compound  space group  case  theory  remark  result  lab value
Ta3TiC4  Pmmm, no. 47  [010] axis strained uniaxially by +1.5%  DFT (LDA)  -  E_strain 5.413 meV/atom; uniaxial stress (tension positive) 10.80 GPa  -
ordered W0.5Mo0.5SSe  P-6m2, no. 187  -  GFN1-xTB (tight binding)  doubtful: it relaxed to a cell whose proportions differ from the given one's by over 8%  C13 10.71 GPa; C33 90.41 GPa; C44 11.97 GPa  -
CrB-type nickel monoboride  -  [001] axis strained uniaxially by -1.5%  DFT-PBEsol  -  longest B–X distance (X = first-shell neighbor) 1.774 Å; mean lateral strain ε_lat 0.529 %  -
InAl3P2As2  Pmm2  +3% biaxial strain in the (010) plane  DFT-PBEsol  doubtful  mean clamped-ion dielectric constant 10.15  -
CdI2-type hafnium(IV) selenide  -  under biaxial strain of -0.75% in the (0001) plane  WC  doubtful: the gap is so narrow that the bands may be crossed or inverted  theoretical smallest valence-to-conduction band gap at the same k-point 1.183 eV  unstrained HfSe2 (1T, P-3m1): smallest direct gap = 2.02 eV (reflectivity)
RuRhAl2  P4/mmm, no. 123  -  DFT-PBEsol  -  Debye temperature from elastic constants 544.6 K  -
AgCo  P-6m2, no. 187  -  DFT-PBEsol  without LO-TO splitting  ω_max(Γ) 229 1/cm  -
Re2ZnAl  P4/mmm, no. 123  -  SevenNet-l3i5 (machine-learned potential)  without LO-TO splitting  ω_max(Γ) 412 1/cm  -
GeSi2N4  P2_1/m, no. 11  under biaxial strain of -1% in the (001) plane  GFN1-xTB (tight binding)  -  electron effective mass 0.93 m_e  -
PtNi3  Pmmm, no. 47  [010] axis strained uniaxially by +2.4%  MS2  doubtful: the cells may be in different spin or electronic states, so their differences needn't come from the stated change  magnetization M 0.7 μ_B/atom  unstrained Ni0.75Pt0.25 (alloy): saturation moment per atom = 0.44 μB
Pt4GeV  P-6m2  -  LAK  doubtful: the average over energy may be far from the value at the Fermi level itself, and can even change the other way  average DOS within approximately ±0.2 eV of the Fermi level 0.777 states/eV per atom  -
wurtzite GaN  P63mc  -1% biaxial strain in the (0001) plane  DFT-PBE  -  frequency of the lowest Γ-point optical mode (negative values denote imaginary frequencies) 135.2 1/cm; mean clamped-ion dielectric constant 5.938; direction-averaged n(0) 2.437  unstrained GaN (P63mc): electronic permittivity = 5.35, refractive index = 2.32 (at 1550 nm)
KO3Br  R3m, no. 160  +1.5% shear, axes [0001] and [11-20]  DFT-PBEsol  -  frequency of the lowest Γ-point optical mode (negative values denote imaginary frequencies) 98.85 1/cm; mean clamped-ion dielectric constant 3.057; direction-averaged n(0) 1.748  unstrained KO3Br (trigonal, R3m): refractive index = 1.678 (at 589 nm, in the basal plane)
ordered LiTa0.5Nb0.5O3  R-3, no. 148  [1-100] axis strained uniaxially by +2%  DFT-PBEsol  -  E_strain 2.639 meV/atom; uniaxial stress (tension positive) 4.279 GPa  -
ordered Si0.25Ge0.75  P3m1, no. 156  under biaxial strain of -1.5% in the (0001) plane  DFT-PBEsol  -  E_strain 6.113 meV/atom; half-trace of the in-plane stress tensor (compression negative) -2.976 GPa  -
K4Ni7Si2  R-3m, no. 166  -  DFT-PBE  -  magnetization M 0.0 μ_B/atom  -
Ge3As4  P6_3/m, no. 176  -  PET-OMat-S (machine-learned potential)  -  mean atomic volume 28 Å³/atom  -
WMo2ReTe8  Pmm2, no. 25  -  rev-vdW-DF2  -  mean atomic volume 25 Å³/atom  -
monoclinic dirubidium molybdate  -  [100] axis strained uniaxially by +2.25%  PET-OMAD-S (machine-learned potential)  -  E_strain 1.039 meV/atom; uniaxial stress (tension positive) 0.719 GPa  -
WMoIrAg  Pmm2  -  DFT-PBEsol  -  mean atomic volume 15 Å³/atom  -
Sc2Se2Te  -  2D sheet, in-plane strain: +1.2%, biaxial  MACE-MPA-0+D3(BJ) (machine-learned potential)  -  E_strain 2.376 meV/atom; mean in-plane 2D stress (positive = tensile) 1.157 N/m  -
B2 PdAl  Pm-3m  at 5 GPa  rSCAN  -  average DOS within approximately ±0.2 eV of the Fermi level 0.294 states/eV per atom; average v_F 10.54 10⁵ m/s  -
calcite-type vanadium(III) borate  R-3c, no. 167  (0001) plane strained biaxially by +1%, remaining dimensions unchanged  DFT-PBE  -  average DOS within approximately ±0.2 eV of the Fermi level 0.449 states/eV per atom; spin polarization near E_F 100 %; max. atomic spin moment m_s 1.613 μ_B; E_strain 2.839 meV/atom; half-trace of the in-plane stress tensor (compression negative) 5.013 GPa  -
IrPdNi2Si4  Pm, no. 6  -  DFT-PBEsol  -  average DOS within approximately ±0.2 eV of the Fermi level 0.246 states/eV per atom  -
NiAgCu2In2  P-6m2, no. 187  under an applied pressure of 1.5 GPa  rSCAN  -  average DOS within approximately ±0.2 eV of the Fermi level 0.307 states/eV per atom  -
CoNiGeSi  Pmc2_1, no. 26  -  DFT-PBEsol  -  mean atomic volume 12 Å³/atom  -
ordered Ge0.375Si0.625  Amm2, no. 38  -  DFT (r2SCAN)  without LO-TO splitting  ω_max(Γ) 486 1/cm  -
GaS  -  sheet  optB88-vdW  -  ionization energy 6.4 eV  -
GeSi2O6  C2  -2.4% uniaxial strain along [001]  DFT-PBE  -  E_strain 2.330 meV/atom; uniaxial stress (tension positive) -2.071 GPa  -
Ag2BrI  C2/m  +2.4% shear strain between [010] and [100]  SevenNet-l3i5 (machine-learned potential)  -  E_strain 0.278 meV/atom; shear stress 0.137 GPa  -
BaFCl  P4/nmm  -  DFT-PBEsol  -  lattice parameter a 4.341 Å; unit cell dimension c 7.158 Å; mass density 4.722 g/cm3; ⟨d_NN⟩ 2.803 Å  a = 4.394 Å, density = 4.51 g/cm³ (tetragonal, 291 K)
ordered InSb0.25P0.75  P-43m, no. 215  -  GFN1-xTB (tight binding)  without LO-TO splitting  ω_max(Γ) 326 1/cm  -